First-principles data

Sr3MgZnAs2Se2 [R3m]
functional: r2SCAN+rVV10
bulk modulus: 52 GPa

trigonal In₃Ba₉O₂ [P-3m1, trigonal]
functional: DFT-r2SCAN
formation energy: -1.07 eV/atom

rhombohedral Zr₄Li₂O₃ [R-3m, rhombohedral]
functional: DFT-r2SCAN
density ρ: 5.85 g/cc
signed distance to the hull of all other phases (positive above): 97 meV per atom
crystal binding energy relative to isolated atoms: 5.72 eV/atom
N(EF): 0.21 per eV per atom

HgIn4As4Se [R3m], (0001) surface
functional: r2SCAN+rVV10
surface energy γ: 0.66 J/m²

MgBeF4 [Ia-3d]
functional: DFT-HSE06
theoretical Eg (direct): 9.70 eV

tetragonal V₅O₂₀P₃ [P4/n, tetragonal]
functional: DFT-r2SCAN
total magnetic moment per atom: 0.00 μ_B/atom

tetragonal PbMnHf [P4/nmm, tetragonal]
functional: DFT-r2SCAN
atomic volume: 23.0 Å^3/atom

monoclinic B₂S₃ [Cm, monoclinic], (021) facet
functional: r2SCAN+rVV10
remark: may be polar
surface energy γ: 0.37 J/m²

HP-Bi₂O₃
functional: DFT-HSE06
atomic volume: 16.3 Å^3/atom
experimental value: Bi2O3 (P-421c): volume 16.88 Å³/atom (diffraction)

Cu3Sb [I-43d]
functional: DFT-r2SCAN
density ρ: 8.35 g/cc
signed distance to the hull of all other phases (positive above): 90 meV per atom
crystal binding energy relative to isolated atoms: 3.47 eV/atom
N(EF): 0.21 per eV per atom

orthorhombic Ba₅Ge₂Te₂ [Cmce, orthorhombic]
functional: DFT-r2SCAN
elastic shear modulus: 17 GPa
modulus of elasticity: 44 GPa

rhombohedral TeO₃ [R-3m, rhombohedral]
functional: DFT-r2SCAN
density ρ: 5.08 g/cc
signed distance to the hull of all other phases (positive above): 38 meV per atom
crystal binding energy relative to isolated atoms: 3.60 eV/atom
experimental value: TeO3 (R-3c): density 5.08 g/cm³ (288 to 298 K)

CsC4Bi2Se [P2/m]
functional: r2SCAN+rVV10
Wulff-averaged surface energy: 0.43 J/m²
dominant facet family's share of the equilibrium crystal shape (ECS) area: 74 %
equilibrium crystal shape (ECS) flatness: 5.42
degree of elongation of the equilibrium particle shape: 1.04
sphericity of the equilibrium crystal shape: 0.59
formation energy ΔEf for a 5 nm crystallite: -0.149 eV/atom

rhombohedral Sn₂CaSb₂ [R-3m, rhombohedral]
functional: DFT-r2SCAN
density ρ: 5.57 g/cc
signed distance to the hull of all other phases (positive above): -5 meV per atom
crystal binding energy relative to isolated atoms: 3.17 eV/atom
N(EF): 0.06 per eV per atom

monoclinic AlVP₄O₁₄ [P2₁, monoclinic]
functional: r2SCAN+rVV10
density ρ: 3.06 g/cc
signed distance to the hull of all other phases (positive above): 22 meV per atom
crystal binding energy relative to isolated atoms: 5.65 eV/atom

orthorhombic ZnSe₂O₅ [Pbcn, orthorhombic], start: r²SCAN
functional: GW (G0W0 from r2SCAN)
theoretical band-gap energy: 5.28 eV